Calculated properties

formula	symmetry	system	method	calculated E_gap [eV]	experimental value
cubic ZnO	F4̄3m	+5.4% shear strain between [001] and [110]	GW (G₀W₀@PBE)	1.72	unstrained ZnO (zinc blende, F-43m): band gap 3.27 eV
tetragonal LaNbO₄	P4̄m2	-	mBJ	2.30	LaNbO4 (monoclinic fergusonite, C2/c): band gap 4.35 eV (powder, UV-vis diffuse reflectance)
orthorhombic TiSnO₄	Cmmm	-	PBE+SOC	1.73	-
TiTaNi4	F-43m	-	rSCAN	0.00	-
ZrTe2	-	sheet, +3% biaxial strain in its plane	DFT-PBE	0.00	-
rhombohedral ordered BiSbS₁.₅Se₁.₅	R3m	at 4 GPa	optB88-vdW	0.19	-
cubic NbNiSi	F4̄3m	-	AM05	0.00	-
tetragonal ordered In₀.₂₅Ga₀.₂₅Al₀.₅N	I4̄	-1.2% uniaxial strain along [100]	DFT (LDA)	2.24	-
Ag5CuSn2	Pmm2	-2% biaxial strain in the (010) plane	DFT-r2SCAN	0.00	-
SiO2	Cmce	+1.5% uniaxial strain along [010]	DFT-PBEsol	5.47	unstrained SiO2 (phase not stated): band gap 9.0 eV (indirect)
hexagonal CdPbTeSe	P6̄m2	-	PW91	0.00	-
TlAlF4	P4/mmm	-	rSCAN	4.64	-
CdSnO₂	-	2D slab, on the lattice of PbSnO2	DFT-PBE	1.21	-
tetragonal Ba₃HfTi₂O₉	P4mm	-3.6% biaxial strain in the (001) plane	HSEsol	3.11	-
monoclinic ordered Zn₀.₂₅Cd₀.₇₅S	Cm	+1% uniaxial strain along [001]	DFT-PBEsol	1.17	-
hexagonal ordered In₀.₂₅Ga₀.₇₅N	P6̄m2	on the lattice of InAl3N4	HSE06@PBE	2.04	In0.25Ga0.75N (alloy, wurtzite, P63mc): band gap 2.71 eV (film, spectroscopic ellipsometry)
Ag2H2PCl	Amm2	-	PBE+D3	0.00	-
cubic ordered Ge₀.₅Si₀.₅O₂	F4̄3m	-	B3LYP	6.51	-
InB2As3	P-6m2	at 4 GPa	PBEsol+D3	0.00	-
trigonal Al₃P₂As	P3m1	+0.8% biaxial strain in the (0001) plane	SCAN	1.74	-
monoclinic PdAu₅Al₆	C2/m	-	DFT-PBEsol	0.00	-
cubic Li₂InSn	Fm3̄m	at 8 GPa	DFT (LDA)	0.00	-
monoclinic YInSc₂Al₂N₆	C2	-	HSE03	2.47	-
MgZnGa4O8	F-43m	on the lattice of MgZnAl4O8	DFT-PBEsol	3.50	unstrained MgZnGa4O8 (alloy, Fd-3m): band gap 4.75 eV (optical absorption)